Task: estimate the PBEsol ΔSCF on r2SCAN+rVV10 geometries result for a C atom (in C6H18HfN3OZn; bonded to 3 H and N; one of 6 alike) of the adsorbed product of the step Zn-O-H* + Hf(NMe2)4 → Zn-O-Hf(NMe2)3* + HNMe2 (earlier: ZnMe2 binds at O-H and loses Me as CH4, then H2O replaces the grafted group's Me with OH, releasing CH4) on (101)-oriented α-cristobalite SiO₂ with a single-silanol surface concentration of 4.9 × 10¹⁴ cm⁻² (coverage 0.61 per nm²) (remark: not checked against measurements; the product may have lower forms).
Answer: ΔEB(C 1s) vs. C bonded to 3 H and 1 N in Hf(NMe2)4(g) 0.54 eV

Q: What does r2SCAN give for a Si dangling bond (backed by three Si, a centre of the Pb family) with added NH2 near the interface of SiO₂/Si(001) (model 3) (0.9 Å into the Si from interface 1) (remark: one site in one model; the site was built around H, so may be tight; a lower structure may be missing; not checked against measurements)?
A: The NH₂-radical binding energy (bound if >0), q = 0 before and after binding is 3.71 eV, the binding energy (positive if bound) relative to a free NH2 radical (Fermi level at the VBM of Si) is 3.71 eV, the binding energy (positive if bound) relative to a free NH2 radical (Fermi level at mid-gap of Si) is 3.71 eV and the binding energy (positive if bound) relative to a free NH2 radical (Fermi level at the CBM of Si) is 3.55 eV.

Task: estimate the LDA result for polar orthorhombic (Pca21) ZrO2 with Ga on 6.25% of the cation sites and compensating vacancies on 1.56% of the O sites (stress-free, one quasi-random Zr30Ga2O63 cell, single domain, axis 1 the long one and 3 along the polarization as counted from fluorite) (remark: not checked against measurements).
Answer: piezoelectric charge coefficient (d33) -2.7 pm/V, piezoelectric charge coefficient (d31) 1.3 pm/V, piezoelectric charge coefficient (d32) -4.2 pm/V, piezoelectric charge coefficient (d15) -1.3 pm/V, piezoelectric charge coefficient (d24) 16.3 pm/V and d33,f (clamped film, along c) -3.79 pm/V

Q: What does ωB97M-V//ωB97X-D3(BJ) give for gaseous GaEt (name: ethylgallium)?
A: The cation energy change on optimisation from the neutral molecule's geometry is -0.22 eV.

Q: What does r2SCAN-D4/SMD//B3LYP-D4 give for the aqueous cleavage of the Hf-O bond of Hf(OH)3-OTi(OH)3 (a cluster model of doped or mixed HfO2) by HCl (3 further explicit waters, etchant at 1 mol/L, its parts already together, a path on which the metal first binds the new group) (remark: this method missed its lab check; the metal has fewer neighbors than in many solids, so may react far more easily than its film; the metal may hold too few waters; ωB97M-V's barriers on metals are below measured ones; forms with a further bridge, which can be much lower, were left out)?
A: The ΔG‡(25 °C, largest rise from reactants or any earlier minimum) is 74.1 kJ mol⁻¹ and the log10 of the pseudo-first-order Eyring rate constant per bond in s⁻¹ at 25 °C and 1 mol/L preassociated etchant is -0.2.

Q: What does transition-state theory on rev-vdW-DF2//r2SCAN+rVV10 give for hexamethyldisilazane adsorbed on bare Cu(111) slab (0.88 nm² cell, gas at 10 Pa) (remark: this method missed its lab check on desorption; crowded by its periodic images)?
A: The log10 of the equilibrium site occupancy (fraction of sites) by the intact molecule at 250 °C, neglecting reactions is -6.3.

Task: estimate the PBEsol result for rutile TiO2 with 5 Ge for Ti in 8 formula units (one quasi-random cell, stress-free, space group Immm, the ideal rutile cell's axes a ≤ b) (remark: not checked against measurements).
Answer: unit-cell dimension a 4.492 Å, cell parameter along the b axis 4.492 Å, lattice parameter c 2.912 Å, Vf.u. 29.38 Å3 and greatest deviation of any interaxial angle from 90° 0.1 degrees

Task: estimate the r2SCAN+rVV10 result for layered hexagonal (held flat) GaN with Y on 33.3% of the cation sites (clamped to the wurtzite phase's (0001) plane at +1% biaxial strain, one quasi-random Ga32Y16N48 cell) (remark: not checked against measurements).
Answer: a-axis length 3.432 Å and lattice constant c 5.061 Å

Q: What does LAK with a full core hole on r2SCAN geometries give for an O atom (neighbours In at 2.10 Å (which has 6 O), In at 2.12 Å (6 O), In at 2.17 Å (6 O), In at 2.21 Å (5 O)) in amorphous In2O3 (defect-free, quenched sample 1, 1 eV broadening, energy scale calibrated to ZnO's measured peak) (remark: not checked against measurements; a learned potential made the glass)?
A: The O K-edge XANES peak height (absolute cross section, peak 1 of 2) is 1.14 Mb and the absolute height of the 2nd of 2 peaks in the oxygen K-edge absorption spectrum is 0.75 Mb.

Q: What does r2SCAN + SOC + Boltzmann transport with a constant mean free path give for Mg5Hg3 [P63/mcm] (r2SCAN structure) (remark: the same calculation in r2SCAN missed its lab check)?
A: The apparent Hall density at T = 295 K based on the magnitude of the average RH is 0.943 ×10²² cm⁻³ and the Hall mobility μH at 295 K per nanometer of mean free path is 3.45 cm²/Vs.

Task: estimate the r2SCAN+rVV10//rev-vdW-DF2 result for the elementary step SiH₃Br* + * → SiH₂Br* + H* on Mo(111) (remark: the same calculation in rev-vdW-DF2 missed its lab check; it probably has a faster way to split).
Answer: activation energy (Ea) relative to the adsorbed reactant state 0.04 eV and ETS − E(gas-phase reactant) -2.29 eV

Task: estimate the HSE06 result for wurtzite AlN doped with 8.33% Gd on the cation sites (stress-free, one quasi-random Al44Gd4N48 cell) (remark: not checked against measurements).
Answer: a-axis length 3.171 Å and lattice constant c 5.030 Å

Task: estimate the r2SCAN result for Ca₂Pd₂Cd [#71] (axes a < b < c).
Answer: unit cell dimension a 4.464 Å, unit-cell edge length b 5.892 Å and lattice parameter c 8.606 Å
In the lab, it shows a = 4.446, b = 5.902, c = 8.631 Å (Guinier powder X-ray diffraction, on the paper's own axes).

Q: What does B3LYP-D4/C-PCM give for the transition state in the aqueous oxidation of the Ge-H bond of GeH(GeH3)2-H (a cluster model of germanium) by H2O2 (6 further explicit waters, etchant at 1 mol/L, one-step oxidation; at this point: Ge-O forms, H-O forms, Ge-H breaks, O-O breaks and H transfer)?
A: The germanium–hydrogen separation along the bond to the leaving group is 1.666 Å, the imaginary-mode frequency νi (magnitude) is 862 1/cm, the forming Ge–O bond distance is 2.943 Å and the entering group–reaction centre–leaving group angle is 9 degrees.

Q: What does r2SCAN give for an O atom (bonded to 4 Zn; to 1 In and 3 Zn without the defect; 2.78 Å from the defect) at interstitial H (charge -1; as a hydroxyl; nearest metals Zn at 2.2 Å, Zn at 2.7 Å, In at 2.7 Å, Zn at 2.7 Å and Zn at 2.8 Å) in amorphous In-Ga-Zn oxide (In:Ga:Zn = 1:1:4) (remark: such values missed their lab check; a learned potential made the glass; it may ionize in a larger cell; metals trap two of the electrons, and in HSE06 such forms are almost never as stable as charge +1)?
A: The ¹⁷O quadrupolar coupling constant C_Q is -2.11 MHz and the electric-field-gradient (EFG) asymmetry η is 0.71.

Task: estimate the B2GP-PLYP-D3(BJ)//ωB97X-D3(BJ) result for the gas-phase ion-pair formation e⁻ + GeMeI → GeMe⁺ + I⁻ + e⁻ (remark: not checked against measurements).
Answer: 0 K thermochemical limit for the reaction 6.97 eV

Q: What does r2SCAN give for Ti substituting for Si at the metastable form of the coincidence interface of C54 TiSi2(001) with N-terminated wurtzite AlN(000-1) (substituting for Si 0.8 Å from the interface plane, one antisite atom per 0.79 nm², matched at 4:9 surface cells, rotated by 0.1°, AlN strained by 2.5% and 1.9%, with a the shortest axis and c the longest) (remark: not checked against measurements; an idealized interface, with no sites tried inside the AlN; the clean interface may be only metastable)?
A: The energy of the segregated solute minus that of the solute on a substitutional site in bulk TiSi₂ is -1.14 eV.

Q: What does r2SCAN give for interstitially incorporated Mo in amorphous HfSiO₄ (mean over cells' lowest sites) (remark: not checked against measurements; a learned potential made the glass; charge or spin leaves the guest in some cells)?
A: The (+/0) CTL above the VBM is 3.64 eV.

Q: What does ωB97M-V/SMD//B3LYP-D4 with 12 explicit outer waters and a learned potential's vibrations give for the aqueous conversion of [TaF3(OH)2(H2O)] (octahedral, singlet) to [TaF3(OH)2(H2O)2] (capped octahedral, singlet) (balanced by liquid water) (remark: not checked against measurements; unsure by about 10 kJ/mol)?
A: The standard Gibbs energy change (ΔG°, 25 °C) is 26.0 kJ mol⁻¹.

Task: estimate the r2SCAN result for an In atom (bonded to 5 O; 2.73 Å from the defect) at interstitial H (charge +1; as a hydroxyl; nearest metals Ga at 2.5 Å, Zn at 2.6 Å, Zn at 2.6 Å, Ga at 2.7 Å and In at 2.7 Å) in amorphous In-Ga-Zn oxide (In:Ga:Zn = 1:1:2) (remark: such values missed their lab check, which had only other elements; a learned potential made the glass; the sign means little, as η is near 1).
Answer: ¹¹⁵In NMR quadrupolar coupling parameter C_Q 210 MHz and electric-field-gradient (EFG) asymmetry η 0.91

Q: What does RPBE//r2SCAN+rVV10 give for the reaction OH(surface) + 1/2 F2(g) → F(surface) + 1/2 O2(g) + 1/2 H2(g) on (0001) surface of 4H-polytype SiC after F displaces 12.2 OH per nm² from an adlayer of one OH on each top Si (0.98 nm² cell) (remark: r2SCAN+rVV10 missed its lab check on metals; a rebuilt layer, which a real surface needn't reach; on the hexagonally stacked one of this polytype's two terraces; the starting surface has a lower form)?
A: The average ΔE of reaction over the coverage range from zero to the present coverage is -0.68 eV.

Task: estimate the HSE06 result for a V_O filled by one H in amorphous In-Ga-O, In:Ga = 1:2 (mean over sites) (remark: a learned potential made the glass; not checked against measurements; leaves out levels buried in the valence band, so may be too shallow; some of its traps are shallow in r2SCAN, and may ionise in a larger cell).
Answer: position of the filled Kohn-Sham defect state relative to the CBM, q = -1 -1.18 eV

Q: What does PW6B95-D3(BJ)//ωB97X-D3(BJ) give for the formation of PtH(CH₃)₂(OH) from Pt(CH₃)₂ and H₂O by gas-phase oxidative addition (remark: the same calculation in ωB97M-V missed its lab check on transition metals' reaction enthalpies)?
A: The ΔHr(T = 298 K) is 15.6 kJ mol⁻¹.

Q: What does PBEsol give for Al at the (10-11)[1-210] symmetric tilt grain boundary in hcp Ru (one solute atom per 0.66 nm²) (remark: the same calculation in r2SCAN missed its lab check)?
A: The min E_seg vs. substitutional solute in bulk Ru (E_seg < 0: segregation favored) is -0.51 eV.